First-principles data

As measured, HfCs2F6 (P-3m1) has a = 6.39, c = 5 Å (diffraction). At the HSEsol level, HfCs₂F₆ (#164) shows a cell length a of 6.337 Å and a c-axis lattice parameter of 4.974 Å.

In the lab, Ga5Dy3O12 (Ia-3d) shows a = 12.307 Å (garnet, 298 K). At the r2SCAN+D3 level, dysprosium gallium garnet (Ga₅Dy₃O₁₂) shows a cell length a of 12.233 Å.

Measurements on InTiNi2 (Fm-3m) find a = 6.099 Å (Cu2MnAl type). According to DFT-PBE, InTiNi₂ (#225) has a cell length a of 6.127 Å.

Experimentally, RhGe (Pnma) has a = 5.7, b = 3.25, c = 6.48 Å (diffraction, on the paper's own axes). At the DFT-r2SCAN level, RhGe (Pnma) shows a cell length a of 5.665 Å, a unit-cell edge length b of 3.314 Å and a c-axis lattice parameter of 6.435 Å.